DFT results

At the DFT-PBEsol level, OsV<sub>2</sub> in P-3m1 (in the Nb<sub>2</sub>Os lattice) shows a lowest optical phonon at the zone centre (negative if imaginary) of 94.09 cm⁻¹.

At the DFT (r2SCAN) level, cubic ReO3 in Pm-3m shows a resistivity at 300 K of 6.0 μΩ cm. Measurements on it find a resistivity of 9.2 μΩ cm (295 K).

According to DFT-PBEsol, Al<sub>3</sub>PAsSb in Cm has a calculated band gap of 0.77 eV.

According to DFT (LDA), Zn<sub>3</sub>CdS<sub>3</sub>Se in P3m1 has a volume of 20.8 Å³ per atom.